DFT results

Formula, Space group, System, Theory, Remark, Result, measured
orthorhombic perovskite LaGaO₃, -, -, DFT-PBE, -, isotropic shear modulus 75.5 GPa; isotropic Young's modulus 195 GPa; isotropic Poisson's ratio 0.290; elastic constant C11 223 GPa; elastic constant C12 101 GPa; elastic constant C13 101 GPa, -
H₄B₂O₄, P2₁/c, -, rev-vdW-DF2, -, lattice constant a 7.308 Å; lattice constant b 7.636 Å; lattice constant c 6.996 Å; cell angle β 115.51 degrees, -
δ-MoN, P63mc, -, r2SCAN+rVV10, -, spin moment of Mo 0.00 μB, -
defect chalcopyrite ZnGa₂Se₄, -, -, r2SCANh, -, formation energy -0.81 eV per atom, -
Th₃N₄, R3̄m, -, DFT-r2SCAN, -, formation energy -1.84 eV per atom, "formation enthalpy = -1290 kJ/mol (298 K, direct measurement of the heat of formation)"
rhombohedral BiFeO₃, -, -, DFT-HSE06, -, bulk modulus 97 GPa, "bulk modulus = 100 GPa (powder, synchrotron XRD in a diamond anvil cell at room temperature)"
LuCoC₂, Amm2, -, LAK, -, formation energy -0.17 eV per atom, -
InCl₃, C2/m, -, SCAN, -, formation energy -1.38 eV per atom, formation enthalpy = -128.5 kcal/mol (298 K)
cubic perovskite KTaO₃, -, -, vdW-DF-cx, -, bulk modulus 201 GPa, "bulk modulus = 235 GPa (cubic perovskite, adiabatic)"
Rh₂S₃, Pbcn, -, DFT-HSE06, -, calculated least direct gap 1.19 eV, "band gap = 0.8 eV (300 K, thermal activation)"
Rh₂VSn, I4/mmm, -, vdW-DF2, -, spin moment of V 1.31 μB, -
Ga₂Sn₂S₅, Pna2₁, -, rev-vdW-DF2, -, calculated least direct gap 1.63 eV, -
RbSb, P212121, -, r2SCANh, -, calculated band gap 1.24 eV, band gap = 0.88 eV
V2AlC MAX phase, P63/mmc, -, r2SCAN+D3, -, elastic constant C33 361 GPa; elastic constant C44 166 GPa; elastic constant C66 136 GPa, -
SbSBr, Pnma, r2SCAN+rVV10 optimized structure, an optimally tuned hybrid with spin-orbit coupling, -, calculated least direct gap 2.60 eV, band gap = 2.2 eV
CsSbS2, P21/c, -, B3LYP, it relaxed far from the starting structure, volume 41.4 Å³ per atom, volume = 32.64 Å³/atom (diffraction)